Computed values

At the rigid-ion Morse (force field) level, ordered Zr$_{0.5}$Ti$_{0.5}$O$_2$ in Pmn2$_1$, #31 shows a volume of 19 Å³/atom.
According to PET-OMAD-S+D3(BJ) (machine-learned potential), Hf2SnS6 in C2/m has a volume of 21 Å³/atom.
At the PET-OMAD-S (machine-learned potential) level, rhombohedral bismuth shows a volume of 34 Å³/atom. As measured, it has a volume of 35.07 Å³/atom (78 K, diffraction).
According to DFT-r2SCAN, rock-salt yttrium nitride in Fm-3m, #225 has a volume of 15 Å³/atom. In the lab, it shows a volume of 14.50 Å³/atom (diffraction).
At the PET-OMat-S (machine-learned potential) level, PtNiSi$_2$ in Pmn2$_1$, #31 shows a volume of 14 Å³/atom.
At the PET-MAD-S 1.6 (machine-learned potential) level, Pd$_3$PtGe$_2$Si$_2$ in Pm, #6 shows a volume of 16 Å³/atom.
At the SevenNet-l3i5 (machine-learned potential) level, In$_5$AlGa$_2$P$_3$Sb$_5$ in Pm, #6 shows a volume of 30 Å³/atom.
At the DFT (LDA) level, YInSi$_2$O$_7$ in C2, #5 shows a volume of 12 Å³/atom.
At the PBE+D3(BJ) level, 3R-MoSSe in R3m, #160 shows a volume of 18 Å³/atom.
At the AM05 level, HfZr in P-6m2 shows a volume of 22 Å³/atom.
At the DFT-PBE level, CoNi$_2$Si$_6$ in P-3m1, #164 shows a volume of 13 Å³/atom.
According to MACE-MPA-0 (machine-learned potential), TaHfCo3Ga in P-6m2 has a volume of 14 Å³/atom.
According to DFT-PBEsol, TiNbAlC in P-3m1, #164 has a volume of 14 Å³/atom.
According to PET-OMAD-S (machine-learned potential), beta′-CuZn has a volume of 12 Å³/atom. In experiments on it, the volume is 12.77 Å³/atom (diffraction).
According to DFT (LDA), vulcanite copper monotelluride in Pmmn, #59 has a volume of 22 Å³/atom. As measured, CuTe (Pmmn) has a volume of 21.37 Å³/atom (diffraction).
According to revPBE, cubic tantalum carbide has a volume of 11 Å³/atom. As measured, it has a volume of 11.04 Å³/atom (diffraction).
According to PET-OMat-S (machine-learned potential), AgAu$_3$ in P-3m1, #164 has a volume of 18 Å³/atom.
According to MACE-MPA-0+D3(BJ) (machine-learned potential), ferroelectric lithium tantalate in R3c, #161 has a volume of 11 Å³/atom. When it is measured, the volume is 10.56 Å³/atom (diffraction).
At the PET-MAD-S 1.6 (machine-learned potential) level, Ta$_2$NbC$_3$ in I4/mmm, #139 shows a volume of 11 Å³/atom.
At the DFT-PBE level, BaMn2As2 in I4/mmm (remark: not the ground state) shows a volume of 21 Å³/atom.
At the MACE-MPA-0 (machine-learned potential) level, C14 Laves phase Be$_2$Cr shows a volume of 9 Å³/atom.
At the DFT-PBE level, ScVGe2 in Pmn21 shows a volume of 17 Å³/atom.
At the DFT-PBEsol level, MoReS$_2$Te$_2$ in Imm2, #44 shows a volume of 21 Å³/atom.
According to r2SCAN+D3(BJ), Hf4TiSnS12 in P-1 has a volume of 22 Å³/atom.
According to PET-MAD-S 1.6 (machine-learned potential), Al$_8$C$_3$SiGe$_2$ in Cm, #8 has a volume of 16 Å³/atom.
According to DFT-PBEsol, Ge$_2$Sb$_2$Se$_2$Te$_3$ in Cm, #8 has a volume of 28 Å³/atom.
According to PET-OMAD-S (machine-learned potential), Ti2NbN3 in I4/mmm has a volume of 10 Å³/atom.
At the DFT-PBE level, GeBi$_2$S$_2$Te$_2$ in R-3m, #166 shows a volume of 28 Å³/atom.
At the WC level, PtPdGeSi in Pmn2$_1$, #31 shows a volume of 16 Å³/atom.
At the MACE-MPA-0 (machine-learned potential) level, InAl5 in C2/m shows a volume of 18 Å³/atom.
According to EAM (force field), CuAl2-type Ta$_2$Ni has a volume of 15 Å³/atom. As measured, it has a volume of 15.55 Å³/atom (diffraction).
According to MACE-MPA-0+D3(BJ) (machine-learned potential), Na$_2$Sb$_2$TeSe$_3$ in Pm, #6 has a volume of 26 Å³/atom.